Calculated properties

[r2SCAN] Y4C3 in I-43d: atomic volume = 17.4 Å^3/atom
[r2SCAN] Ta2Mo4C3N3 in P-62m: atomic volume = 10.5 Å^3/atom
[r2SCAN] Ba2AgScO4 in P4/mmm: atomic volume = 17.9 Å^3/atom
[r2SCAN] FeCo2Si6 in P-3m1: atomic volume = 12.6 Å^3/atom
[r2SCAN] Ba4Ta6O19 in I23: atomic volume = 15.3 Å^3/atom
[PBEsol] CsLiSi2Te3 in R3: atomic volume = 34.0 Å^3/atom
[r²SCAN+rVV10] Ni2RhIr2 in C2/m: atomic volume = 12.7 Å^3/atom
[r²SCAN+U] Ag2BiNi2V2O8(AsO4) in I41/acd: atomic volume = 12.2 Å^3/atom
[r²SCAN+rVV10] CdBe3Se4 in Pmn21: atomic volume = 19.4 Å^3/atom
[r2SCAN] Fe2Pd in I4/mmm: atomic volume = 13.2 Å^3/atom
[r2SCAN] RbBa2HfO4F in I4/mcm: atomic volume = 19.0 Å^3/atom
[r²SCAN0] calcium tungstate in I41/amd: atomic volume = 14.9 Å^3/atom [experimental value: CaWO4 (I41/a): volume 13.03 Å³/atom (diffraction)]